r2SCAN meta-GGA gives AgCs (Pm-3m) an average volume per atom of 43.6 A^3/atom.
r2SCAN meta-GGA predicts that FeLa28Pd11 (Cm) has an average volume per atom of 30.8 A^3/atom.
r2SCAN meta-GGA predicts that OSn (Fm-3m) (no spin) has an average volume per atom of 16.4 A^3/atom. In experiments on OSn (P4/nmm), the volume is 17.48 Å³/atom (diffraction).
r2SCAN meta-GGA gives Y2ZnO4 (Fd-3m) an average volume per atom of 14.2 A^3/atom.